DFT results

monoclinic Li<sub>3</sub>Fe<sub>2</sub>O<sub>5</sub> in No. 12 by r²SCAN+U => volume per atom 8.6 A^3/atom
tetragonal LiPdS in No. 129 by r2SCAN meta-GGA => volume per atom 15.6 A^3/atom
α-MgCl<sub>2</sub> by vdW-DF-cx => volume per atom 22.8 A^3/atom; vs lab value: volume 21.88 Å³/atom (diffraction)
cubic BaCo<sub>2</sub>F<sub>6</sub> in No. 225 by r²SCAN+U => volume per atom 14.8 A^3/atom
cubic KI in No. 225 by r²SCAN+rVV10 => volume per atom 43.0 A^3/atom; vs lab value: volume 44.09 Å³/atom (diffraction)
tetragonal NaRh<sub>2</sub>As<sub>2</sub> in No. 139 by r²SCAN+rVV10 => volume per atom 18.8 A^3/atom
tetragonal TlAgCdTe<sub>2</sub> in No. 119 by r²SCAN+rVV10 => volume per atom 29.6 A^3/atom
LiLaAs2 in P4/nmm by GGA-PBE => volume per atom 22.1 A^3/atom
rhombohedral Tl<sub>3</sub>PS<sub>3</sub> in No. 160 by r²SCAN+rVV10 => volume per atom 25.6 A^3/atom
cubic Ti<sub>3</sub>Te in No. 223 by GGA-PBE => volume per atom 17.6 A^3/atom
Rb2Mn3S4 in C222 by GGA-PBE => volume per atom 24.1 A^3/atom
orthorhombic VW<sub>2</sub>MoB<sub>6</sub> in No. 38 by r2SCAN meta-GGA => volume per atom 9.1 A^3/atom
monoclinic IrSbP in No. 14 by r2SCAN meta-GGA => volume per atom 18.7 A^3/atom
cubic GdPt<sub>5</sub> in No. 216 by GGA-PBE => volume per atom 17.9 A^3/atom
RbScTa2O7 in I-4m2, no. 119 by r2SCAN meta-GGA => volume per atom 13.1 A^3/atom
hexagonal UOs<sub>3</sub>Si<sub>2</sub> in No. 191 by r2SCAN meta-GGA => volume per atom 16.2 A^3/atom